## dhcp cobalt(0001), 13.9 Å thick film
PBEsol results
work function: 5.1 eV
observed: Co (hcp, P63/mmc): work function = 5.1 eV ((0001) face, 300 K, photoemission)

## IrRuSnZn(110) [P4mm], 6.6 Å thick film
PBEsol results
work function: 4.8 eV

## InTi(112̄0) [P6̄m2], 9.3 Å thick film
r2SCAN results
remark: doubtful
work function: 3.8 eV

## B27 iron monoboride(001), 4.0 Å thick film
PBE results
work function: 4.7 eV
observed: FeB (Pnma): work function = 3.6 eV

## gallium phosphide(0001) [R3̄m], 19.3 Å thick film
PBE+D3 results
work function: 4.6 eV
observed: GaP (F-43m): work function = 4.8 eV

## TaW₂(001) [Fmmm], 13.6 Å thick film
PW91 results
work function: 4.5 eV

## Ni3Sn [Pmmn], (100) surface, 4.2 Å film
PBEsol results
work function: 4.8 eV

## Ga₂NiSe₄(101) [I4̄2m], 14.8 Å thick film
PBE results
work function: 5.4 eV